Within r2SCAN, for the best-conducting or the mean polarisation, BaMgNi₄P₄ (space group No. 123) (remark: above a zero of ε1 at 1.86 eV that is too damped to count) is found to have an energy of the lowest plasmon for the best-conducting or the mean polarisation of 16.86 eV.
Within self-consistent phonons (a learned potential corrected by PBEsol, on DFT's structure as the potential relaxed it when warm), K₂CdI₂F₂ (space group No. 139) is found to have a volume at 300 K by SCPH in a potential corrected to PBEsol of 27.44 Å³ per atom and an anharmonicity σ at 300 K by SCPH as relaxed by a learned potential corrected to PBEsol of 0.45.
InTeI (space group No. 156) was studied in r2SCAN+rVV10, where its volume equals 39.6 Å³ per atom. Measurements on InTeI (P21/c) find a volume of 38.96 Å³/atom (diffraction).
KSn₃SbTe₅ (space group No. 166) was studied in r2SCAN+rVV10, where its magnetic moment equals 0.00 μB per atom.
Mg₃Pd₃Sn₂Ge (space group No. 44) was studied in DFT (r2SCAN), where its volume equals 20.0 Å³ per atom.
Within r2SCAN+rVV10, RbScTe₄ (space group No. 125) is found to have a magnetic moment of 0.00 μB per atom.
Within Slack's formula on r2SCAN's elastic constants, Li8Ca3MgF16 (space group P4/nmm) is found to have a lattice thermal conductivity at 300 K by Slack's formula of 2.5 W/(m K).
Within DFT (r2SCAN), TiNb₂Re (space group No. 216) is found to have a magnetic moment of 0.00 μB per atom.
Within DFT (r2SCAN), hexagonal PdTe is found to have a volume of 21.7 Å³ per atom. Experiment gives it a volume of 21.17 Å³/atom (diffraction).
Within r2SCAN, of the electrons alone, TlGe₂SbSe₆ (space group No. 1) is found to have a birefringence of 0.427 and a refractive index of 2.926.
Li₄(CN₂)S (space group No. 123) was studied in r2SCAN+rVV10, where its magnetic moment equals 0.00 μB per atom.
HfCoGe (space group No. 62) was studied in DFT (r2SCAN), where its largest atomic moment equals 1.01 μB, its magnetisation equals 0.24 T, its size of the spin polarisation at Fermi level equals 18 % and its lead of parallel spins over the best other order equals 9 meV per magnetic atom.